First-principles data

According to PBE+D3(BJ), 2H-WSe2 (P63/mmc) (-0.75% biaxial strain in the (0001) plane) has a lowest zone-centre optic mode frequency (negative when imaginary) of 27.40 1/cm. According to r2SCAN+D3(BJ), Mo2S3Te (Pmn21) has a hole effective mass mh* harmonically averaged over directions of 0.939 m0. At the PW91 level, AgGeF6 (P-1) (on the lattice of AgSnF6) shows an electronic density of states near the Fermi level (within about 0.2 eV) of 0.527 states/eV per atom. At the r2SCAN level, NaAg2 (Fd-3m) (at 2.5 GPa) shows an electronic density of states near the Fermi level (within about 0.2 eV) of 0.263 states/eV per atom. At the PBE+D3(BJ) level, AlTaSe4 (P-6m2) (at 0.5 GPa) (remark: doubtful) shows an electronic density of states near the Fermi level (within about 0.4 eV) of 0.679 states/eV per atom. According to PBE, Li2Fe3TeO8 (P63mc) (at 1.5 GPa) has an electronic density of states near the Fermi level (within about 0.4 eV) of 0.534 states/eV per atom, an electron spin polarization in an energy window around EF of -32.99 % and a largest single-site spin moment (m_max) of 3.675 Bohr magnetons. At the LDA level, CuPt-ordered InGaSb2 (R3m) shows a V/N of 31 Å^3/atom. At the PBE level, ordered Cd0.25Zn0.75S (P3m1) (+0.75% biaxial strain in the (10-10) plane) shows a total (electronic + ionic) dielectric constant of 10. At the r2SCAN+D3(BJ)-ATM level, LaBiAl2O6 (R32) (+2% biaxial strain in the (0001) plane) shows a calculated band gap of 3.1 eV. According to PBE, AlV (P-6m2) (+0.75% biaxial strain in the (0001) plane) has a V/N of 15 Å^3/atom. At the PBEsol level, a two-dimensional crystal of hafnium trisulfide (+0.8% biaxial strain in its plane) shows a CBM depth below vacuum of 4.9 eV. According to LDA, Sc2InAlN4 (Cm) has a calculated smallest direct gap of 1.512 eV. At the PBEsol level, Pb2NbTaO6 (P4/mmm) shows a V/N of 13 Å^3/atom. Experimentally, NaIn (Fd-3m) has a volume of 24.63 Å³/atom (diffraction). At the MACE-MPA-0 (machine-learned potential) level, NaIn (Pm-3m) shows a V/N of 28 Å^3/atom. Experimentally, unstrained RuGe0.5Si0.5 (alloy, P213) has a band gap of 0.2 eV (electrical transport). At the HSE06@PBE level, ordered RuGe0.5Si0.5 (P21) (+0.8% uniaxial strain along [001]) (remark: doubtful: the step to a band edge, which was taken from another method's bands, may not hold here) shows a calculated band gap of 0.2 eV. At the PBEsol level, Cd4SiS6 (Cc) (+1.5% shear strain between [010] and [001]) shows a hole effective mass mh* harmonically averaged over directions of 1.260 m0, an elastic strain energy of 0.304 meV per atom and a shear stress σs of 0.285 GPa. At the PBE level, HfWO5 (Pmn21) (remark: doubtful: it includes the strain energy of another functional's geometry) shows a formation enthalpy of -2.6 eV/atom. In the lab, unstrained SnGeSb2Te5 (trigonal, P-3m1) shows a density of 6.46 g/cm³ (X-ray density). At the r2SCAN+rVV10 level, SnGeSb2Te5 (R3m) (-3.6% biaxial strain in the (0001) plane) shows a unit-cell edge length a of 4.121 Å, a c-axis lattice parameter of 56.42 Å, a crystal density of 6.442 g/cm³, an avg. NN distance rNN of 2.937 Å, a smallest first-neighbour distance of tin of 2.914 Å and a maximum first-shell Sn–neighbour separation r_max of 2.914 Å. At the WC level, CdZnS2 (P3m1) (-1% biaxial strain in the (0001) plane) shows a calculated smallest direct gap of 1.266 eV. At the PBEsol level, GeSiN2O (Cm) (+2.4% uniaxial strain along [001], other dimensions held) shows a calculated smallest direct gap of 3.354 eV. When SiC (phase not stated) is measured, the electron mass is 0.6 m_e (mean value). At the GFN1-xTB (tight binding) level, silicon carbide (P63/mmc) shows a conduction-band effective mass of 0.65 m0. According to SCAN, Cd5S4Se (I-4m2) (remark: doubtful: it includes the strain energy of another functional's geometry) has a formation enthalpy of -0.8 eV/atom. At the PBEsol level, Ga7P4As3 (R3) (+0.5% biaxial strain in the (0001) plane) shows a unit-cell edge length a of 10.40 Å, a c-axis lattice parameter of 9.556 Å, a crystal density of 4.658 g/cm³, an avg. NN distance rNN of 2.380 Å, a smallest first-neighbour distance of phosphorus of 2.362 Å and a maximum first-shell P–neighbour separation r_max of 2.383 Å. At the PBE level, CsK3 (Fm-3m) (remark: without LO-TO splitting) shows a highest Γ-point phonon frequency of 65 1/cm.